Calculated properties

Formula, Symmetry, System, Functional, Remark, Result, measured
Sc6NiRu2Ir3, C2/m, -, DFT-LDA, -, electronic DOS in a window of about ±0.4 eV centered on the Fermi energy 0.367 states/eV per atom, -
gamma-InSe, R3m, at 1.5 GPa, rev-vdW-DF2, without LO-TO splitting, ω_max(Γ) 225 cm^-1, "InSe (gamma (layered), R3m) at ambient pressure: highest zone-centre phonon 227 cm⁻¹ (Raman)"